| Formula | Space group | Case | Theory | Remark | Result | measured |
|---|---|---|---|---|---|---|
| monoclinic TaPt5 | C2/m, No. 12 | -1.5% (001) biaxial strain | EAM (force field) | without LO-TO splitting | top zone-centre optical mode 162 cm^-1 | - |
| tetragonal CaNi2GaSi | I4mm, No. 107 | - | PET-OMat-S (machine-learned potential) | - | average volume per atom 16.2 Å^3/atom | - |
| monoclinic SiS2F5 | C2/m, No. 12 | - | r2SCAN+D3(BJ) | - | average volume per atom 14.2 Å^3/atom | - |
| trigonal CaCd7O8 | P3m1, No. 156 | - | GGA-PBEsol | - | calculated density 6.124 g cm⁻³; average distance from each atom to its closest neighbor 2.184 Å; lattice parameter a 7.292 Å; lattice parameter c 5.623 Å; average of the 4 shortest interatomic distances from the Cd site 2.191 Å | - |
| tetragonal MnGaGe | P4/nmm, No. 129 | -2.4% strain applied along the [100] axis | r²SCAN | - | average DOS within approximately ±0.2 eV of the Fermi level 0.495 states/eV per atom; spin polarisation near the Fermi level -15.15 %; highest spin moment of any atom 3.205 μ_B; uniaxial stress (tension positive) -2.012 GPa | unstrained MnGaGe (Cu2Sb type, P4/nmm): ordered moment = 1.66 μB (for Mn, M(I) site) |
| tetragonal Rb2TeF4Br2 | I4/mmm, No. 139 | - | r²SCAN | doubtful | effective mass of electrons 0.60 m0 | - |
| monoclinic Ba2AuIn3 | Cm, No. 8 | pressure: 4 GPa | r²SCAN | - | relative volume change -8.595 % | - |
| trigonal Pb5CdS5Se | P3m1, No. 156 | -1% strain applied along the [0001] axis | HISS+SOC | - | calculated minimum direct band gap 0.636 eV | - |
| orthorhombic ZrTiB4 | Immm, No. 71 | - | DFT-LDA | - | calculated energy gap 0.00 eV | - |
| trigonal Ba2Zn2O2SeTe | P3m1, No. 156 | - | GGA-PBEsol | without LO-TO splitting | top zone-centre optical mode 570 cm^-1 | - |
| monoclinic Cu3ScIn2O6 | C2/m, No. 12 | - | r²SCAN | - | polycrystalline shear modulus in the Voigt-Reuss-Hill approximation 39.06 GPa; Young's modulus (Voigt–Reuss–Hill average) 107.3 GPa; maximum zone-centre phonon frequency ω_max of the modelled cell 675.9 cm^-1; alloy formation enthalpy from the R-3m parent compounds CuInO2 and CuScO2 19.02 meV atom⁻¹; Hill-averaged Poisson ratio 0.374; polycrystalline P-wave velocity 5.798 km/s | - |
| orthorhombic Ca2IrCuN2 | Pmmm, No. 47 | - | GGA-PBEsol | - | formation energy -0.63 eV atom⁻¹ | - |
| tetragonal Ga5P2AsSb2 | I-4m2, No. 119 | - | GAM | - | average volume per atom 25.6 Å^3/atom | - |
| cubic Bi12SnO20 | I23, No. 197 | -3.6% strain applied along the [111] axis | HISS | - | calculated energy gap 4.16 eV | unstrained Bi12SnO20 (I23): band gap = 2.86 eV (powder, 295 K, diffuse reflectance) |
| tetragonal Mg3Cu2In | P4/mmm, No. 123 | +1.5% (001) biaxial strain | r²SCAN | doubtful: the k-mesh, or the interpolation on it, may be too coarse; without LO-TO splitting | top zone-centre optical mode 274 cm^-1 | - |
| Pb3HgSe3Te | R3m | - | HSE | - | formation energy -0.43 eV atom⁻¹ | - |
| orthorhombic Y2Ag2Ga | Cmmm, No. 65 | - | HSEsol | without LO-TO splitting | top zone-centre optical mode 182 cm^-1 | - |
| Ga3AlP2Sb2 | R3m | - | PET-OMat-S (machine-learned potential) | - | polycrystalline shear modulus in the Voigt-Reuss-Hill approximation 31.96 GPa; Young's modulus (Voigt–Reuss–Hill average) 80.44 GPa; elastic modulus C11 98.55 GPa; elastic modulus C12 33.16 GPa; elastic modulus C13 30.49 GPa; elastic modulus C33 115.3 GPa | - |
| cubic perovskite YAlO3 | Pm-3m | - | G0W0+BSE | - | index of refraction n at a wavelength of 589 nm accounting for electron-hole attraction 2.040 | YAlO3 (orthorhombic, Pnma): refractive index = 1.938 (single crystal, at 589 nm, birefringent) |
| orthorhombic La2Ag3AuSi4 | C222, No. 21 | pressure: 1.5 GPa | BEEF-vdW | - | average DOS within approximately ±0.2 eV of the Fermi level 0.264 states/eV per atom | - |
| tetragonal Si7C | P-4m2, No. 115 | - | GFN1-xTB (tight binding) | - | average volume per atom 18.8 Å^3/atom | - |
| orthorhombic Si4C3Ge | Pmm2, No. 25 | pressure: 3 GPa | HSE | - | calculated energy gap 0.00 eV | - |
| zinc-blende CdSe | F-43m | +3% biaxial strain in the (111) plane, other dimensions held | WC | - | calculated energy gap 0.37 eV | unstrained CdSe (zincblende, F-43m): band gap = 1.7 eV (300 K) |
| monoclinic Ge2BiInTe5 | Cm, No. 8 | - | r2SCAN0 | - | average volume per atom 32.6 Å^3/atom | - |